SevenNet-l3i5 (machine-learned potential) gives antiperovskite Co3InN (-1% axial strain in the [111] direction) an energy relative to the unstrained cell of 0.340 meV/atom and a uniaxial stress, positive in tension of -0.950 GPa. MACE-MPA-0 (machine-learned potential) gives lutetium orthoniobate (LuNbO4) (Pmc2_1, no. 26) (remark: without LO-TO splitting) a highest zone-center phonon of 710 cm⁻¹. GFN1-xTB (tight binding) predicts that boron nitride (BN) (Fmm2, no. 42) (+2.4% axial strain in the [100] direction) (remark: doubtful) has a hole mass (harmonic mean over directions) of 1.396 m_e. HSE06@PBE predicts that Al4As3Sb (Cm) (+3% biaxial strain in the (010) plane) has a calculated smallest direct gap of 1.276 eV. revPBE predicts that potassium metasilicate (K2SiO3) (Cmc2_1, no. 36) has a calculated smallest direct gap of 4.327 eV. PET-MAD-S 1.6 (machine-learned potential) predicts that SnSi3CGe3 (Cm, no. 8) (+1.5% axial strain in the [010] direction) has a volume of 19.6 Å³ per atom. HSE06 gives hexagonal diamond elemental silicon a calculated band gap of 0.99 eV. Experimentally, it has a band gap of 1.2 eV (4-layer polytype, optical transmission). LDA (VWN) predicts that Pd3AgCoIn (P3m1) has a calculated band gap of 0.00 eV. HSE06 predicts that SrY2CoO5 (Immm, no. 71) (ferromagnetic) has a largest spin moment on one atom of 2.440 μB. PBE gives ordered CdS0.5Se0.5 (Cm, no. 8) a density of 5.007 g/cm³ and a mean distance to the nearest neighbour of 2.597 Å. PBE gives VTi2NiSi4 (Pm, no. 6) (at the lattice parameters of ZrTi2NiSi4) a mean distance to the nearest neighbour of 2.456 Å and a mean distance from the V site to its 14 nearest neighbours of 2.946 Å. PBEsol predicts that CuZnSe2 (Pmc21) (on the lattice of CuZnS2) has a calculated band gap of 0.00 eV. PBE gives ScInYN3 (P-3m1) (remark: doubtful) a static dielectric constant of 58.0. PBE gives ScIn2GaN4 (P3m1, no. 156) (at p = 7.5 GPa) a lattice constant a of 3.418 Å, a lattice constant c of 11.02 Å, a density of 5.963 g/cm³, a mean distance to the nearest neighbour of 2.043 Å, a shortest distance from Ga to its first shell of neighbours of 1.926 Å and a longest distance from Ga to its first shell of neighbours of 2.046 Å. PBEsol gives Mo3Ni (Pm-3m, no. 221) a density of states within about 0.2 eV of the Fermi level of 0.806 states/eV per atom, a mean Fermi velocity of 5.407 10⁵ m/s and an elastic constant C44 of 147.7 GPa. PBE predicts that B2AsSb (P-4m2, no. 115) (-2% (001) biaxial strain) has a volume of 15.6 Å³ per atom.